compound  space group  case  measured  method  result
TiSnTaS$_{6}$  P3m1, #156  -  -  DFT-r2SCAN  theoretical band-gap energy 0.00 eV
Ti5Pt4Au  P4/mmm  -  -  DFT-PBEsol  K$_{0}$ 205 GPa
Ag$_{5}$Te$_{2}$Se  C2/c, #15  (001)-plane biaxial strain: +1.2%  -  DFT-r2SCAN  cell parameter a 4.693 Å; b 13.86 Å; c 13.10 Å; calculated density 6.810 g/cc; average nearest-neighbor distance 2.660 Å; shortest Te–neighbor distance in the first coordination shell 2.740 Å
Ta$_{2}$MnPd$_{9}$  I4/mmm, #139  ordering with I4/mmm symmetry, 56% of pairs unlike  -  DFT-PBEsol  average volume per atom 14.8 Å^3/atom
Cd$_{3}$Se$_{2}$Te  P2/m, #10  -  -  PET-OMAD-S (machine-learned potential)  average volume per atom 24.0 Å^3/atom
bixbyite In$_{2}$O$_{3}$  -  (111)-plane biaxial strain: -1.5%  unstrained In2O3 (bixbyite, Ia-3): band gap 2.9 eV (direct)  DFT-HSE06  theoretical E$_{g}$^dir 2.657 eV
C$_{6}$H$_{6}$N$_{4}$O$_{2}$  P-1, #2  at 2 GPa  -  DD-r2SCANH  theoretical E$_{g}$^dir 5.591 eV
ordered Sn$_{0.5}$Ge$_{3.5}$C  I-4m2, #119  +0.75% uniaxial deformation along [100]  -  DFT-r2SCAN  theoretical band-gap energy 0.00 eV
ordered PdIrSi$_{0.75}$Ge$_{0.25}$  I4mm, #107  -  -  optB88-vdW  mean density of states in a window of roughly ±0.4 eV centred on E$_{F}$ 0.555 states/eV per atom
C$_{2}$H$_{8}$ClNOGe  P-1, #2  at 4.5 GPa  -  rev-vdW-DF2  electron effective mass m* 1.21 m0
C$_{25}$H$_{23}$NO  C2, #5  -  -  r2SCAN+D3(BJ)  theoretical band-gap energy 2.07 eV
CuAu-ordered CuInS$_{2}$  P-4m2, #115  (001)-plane biaxial strain: +0.8%  unstrained CuInS2 (I-42d): volume 21.04 Å³/atom (diffraction)  DFT-HSE06  average volume per atom 21.6 Å^3/atom